NaHTeO4 in P21/c / PBE0@PBE / calculated energy band gap: 5.02 eV
Sr6SiGeO2 in Pmma, ordering with Pmma symmetry, 67% of pairs unlike / HSE06@PBE / calculated energy band gap: 0.78 eV
clinopyroxene magnesium metagermanate, +3% strain applied along the [001] axis / DFT (PBE) / calculated energy band gap: 2.39 eV [experiment: unstrained MgGeO3 (Pbca): optical gap 5.68 eV (polycrystal, 295 K, diffuse reflectance)]
Ti2CSi in R-3m, -0.8% (0001) biaxial strain / DFT (PBE) / calculated energy band gap: 0.00 eV
NiAl (nickel monoaluminide) in C2/m, +1% (010) biaxial strain / DFT-LDA / calculated energy band gap: 0.00 eV [experiment: unstrained NiAl (CsCl structure, Pm-3m): band gap 0 eV (metallic, no gap)]
WV2MoO10, atomically thin sheet, +1% in-plane biaxial strain / rev-vdW-DF2 (remark: doubtful: the gap is so narrow that the bands may be crossed or inverted) / calculated energy band gap: 0.06 eV
GaAl6PAs6 in Cm / HSE06@PBE / calculated energy band gap: 2.07 eV
Hg2Mg3S4Se in R3m, -1% biaxial strain in the (0001) plane / PW91 / calculated energy band gap: 0.47 eV
RuNbN2 in R-3m / r2SCAN meta-GGA / calculated energy band gap: 0.00 eV
ordered CdSe0.5Te0.5 in P-4m2 / HSE06@PBE / calculated energy band gap: 1.07 eV
SrPbTi2O6 in P4/mmm, -1% (001) biaxial strain / HSE06 hybrid DFT / calculated energy band gap: 3.16 eV [experiment: Pb0.5Sr0.5TiO3 (alloy): optical gap 3.55 eV (film)]
GeTi3O8 in Cmmm / PW91 / calculated energy band gap: 1.48 eV
half-Heusler niobium iron antimonide / DFT (PBEsol) / calculated energy band gap: 0.53 eV [experiment: band gap 0.51 eV (at an unstated temperature, from high-temperature transport measurements)]
Mo2S3Se in P3m1 / PBE0@PBE / calculated energy band gap: 1.81 eV [experiment: Mo2S3Se (alloy, P63/mmc): optical gap 1.79 eV (1 layer, photoluminescence)]
Pb2AlNbO6 in P4/mmm / HSE06@PBE / calculated energy band gap: 2.28 eV
LaYO3 in P-3m1, +1% biaxial strain in the (10-10) plane / GW (G0W0 from PBEsol) / calculated energy band gap: 5.48 eV
wurtzite AlN in P63mc, +3% uniaxial strain along [11-20] / GW (G0W0 from PBE) / calculated energy band gap: 5.56 eV [experiment: unstrained AlN (adamantine, P63mc): band gap 6.2 eV (300 K)]
Li4In3GaSe8 in R3m / DFT-LDA / calculated energy band gap: 0.00 eV
rutile manganous fluoride / r2SCAN meta-GGA / calculated energy band gap: 3.32 eV [experiment: band gap 9.0 eV (rutile)]
wurtzite aluminium antimonide / GW (G0W0 from PBE) / calculated energy band gap: 1.55 eV [experiment: AlSb (phase not stated): band gap 1.6 eV (indirect, conduction minimum at X)]
ordered Cd0.5Zn0.5Te in P-4m2 / DFT (PBEsol) / calculated energy band gap: 0.83 eV
ZnGa6SiN8 in Pm, at 9 GPa / PBE0@PBE / calculated energy band gap: 4.16 eV
Cd4Zn2S5Te in P3m1 / HSE03 / calculated energy band gap: 0.96 eV
Ti2Se3Te in P-3m1 / DFT (PBE) / calculated energy band gap: 0.00 eV
cubic perovskite lead metastannate, at 8 GPa / HSE06@PBE / calculated energy band gap: 3.62 eV [experiment: PbSnO3 (Fd-3m) at ambient pressure: band gap 2.8 eV (powder, UV-vis diffuse reflectance)]
GeBi2Te4 in R3m, +3% (0001) biaxial strain / HSEsol (remark: doubtful: the step to a band edge, which was taken from another method's bands, may not hold here) / calculated energy band gap: 0.21 eV [experiment: unstrained GeBi2Te4 (R-3m): optical gap 0.23 eV (298 K)]
Ru3Ga4 in C2/m, -1% (100) biaxial strain / r2SCAN meta-GGA / calculated energy band gap: 0.00 eV
AsB3O6 in C2 / LAK / calculated energy band gap: 5.15 eV
BiGaO3 in R3c / DFT-LDA / calculated energy band gap: 3.01 eV
Sn3N4 (tritin tetranitride) in I-43d / HSE06@PBE / calculated energy band gap: 1.04 eV [experiment: Sn3N4 (Fd-3m): band gap 1.6 eV (powder, soft X-ray absorption and emission spectroscopy)]
WMo2ReS8 in P-6m2 / revPBE / calculated energy band gap: 0.00 eV
CuSn4As3 in P-6m2, on the lattice of CuCd4As3 / DFT (PBEsol) / calculated energy band gap: 0.00 eV